Computed values

A neutral Cr vacancy in spinel CdCr2S4 (Fd-3m) (28-atom cell) was studied in r2SCAN, where its computed maximum bandgap in the neighbourhood of the Fermi energy equals 0.537 eV and its computed energy of the lowest unoccupied state relative to the highest occupied state equals 0.000 eV. In experiments on undoped CdCr2S4 (spinel, Fd-3m), the optical gap is 1.6 eV (300 K, approximate). rock-salt zirconium nitride was studied in WC, where its density of states N(E) averaged over approximately EF ± 0.2 eV equals 0.329 states/eV per atom and its average electron speed at the Fermi level equals 10.29 10⁵ m/s. Within PBE, a neutral interstitial Li atom (Li_i) in wurtzite magnesium telluride (36-site supercell, μ_Te at the Te-rich limit) is found to have an E_f of 0.78 eV. An atomically thin sheet of Fe8S4TeSe3 was studied in SevenNet-0 (machine-learned potential) (remark: doubtful: the cell and its end members may not have kept one structure), where its mixing energy relative to isostructural Fe2SSe and Fe2STe sheets equals 0.56 meV atom⁻¹. A (110) slab of periclase (magnesium oxide) (9.0 Å thick film) was studied in PBE0@PBE, where its computed lowest direct bandgap equals 4.324 eV. In the lab, bulk MgO (rock-salt, Fm-3m) shows a band gap of 7.8 eV (approximate). Within PBEsol+D3(BJ), an atomically thin sheet of Bi2Te3 (bismuth telluride) (R-3m) (3-layer-thick film) is found to have a computed energy band gap of 0.49 eV. As measured, Bi2Te3 (rhombohedral tetradymite, R-3m) has a band gap of 0.14 eV (film, 10 layers, 300 K, ARPES). Neutral antisite Al on the In sublattice (AlIn) in InGa2AlO6 (R3) (40-site supercell, all Δμ = 0 relative to the elemental phases) was studied in MACE-MPA-0+D3(BJ) (machine-learned potential), where its E_f equals -3.33 eV. A Sn substitutional on Mn (SnMn) in MnAlO3 (P-1) (on 1 of 6 sublattice sites) was studied in AM05, where its total spin magnetic moment of the cell equals 5 μB and its maximum spin magnetic moment on a single atom equals 4.278 μB.